Simulation summary

[PBEsol] h-scandium nitride: formation energy per atom = -1.98 eV per atom [experiment: ScN (Fm-3m): formation enthalpy -75 kcal/mol (298 K)]
[PBE+D3(BJ)] 1T-iridium ditelluride, +2% biaxial strain in the (0001) plane: lattice constant a = 4.017 Å, unit cell dimension c = 5.186 Å, density ρ = 10.25 g cm⁻³, mean NN distance = 2.672 Å, min. Te–1NN distance = 2.672 Å, distance from tellurium to the furthest atom in its first coordination sphere = 2.672 Å [experiment: unstrained IrTe2 (CdI2 type, P-3m1): a = 3.93, c = 5.393 Å; unstrained IrTe2 (P-3m1): density 10.3 g/cm³ (X-ray density)]
[r2SCAN] 4H-copper: softest optical mode frequency at q = 0 (negative if unstable) = 82.16 cm-1
[PET-OMat-S (machine-learned potential)] VW2MoSi8 [P4/mmm]: softest optical mode frequency at q = 0 (negative if unstable) = 84.99 cm-1
[PBE] tetragonal ordered In₀.₇₅Ga₀.₂₅Se [I422], +2.4% biaxial strain in the (110) plane, other dimensions held: strain energy = 6.104 meV per atom, mean in-plane stress σ∥ (positive = tensile) = 1.369 GPa
[PBEsol] tetragonal calcium titanate [I4/mcm]: volume = 11.1 Å³/atom [experiment: volume 11.76 Å³/atom (298 K, diffraction)]
[LDA] orthorhombic Al₃P₂N [Cmc2₁]: average electron effective mass = 0.35 mₑ
[PBEsol] WMo3 [P2/m], +1.5% uniaxial strain along [100]: distance from molybdenum to the furthest atom in its first coordination sphere = 2.753 Å, ⟨ε⊥⟩ = -0.471 %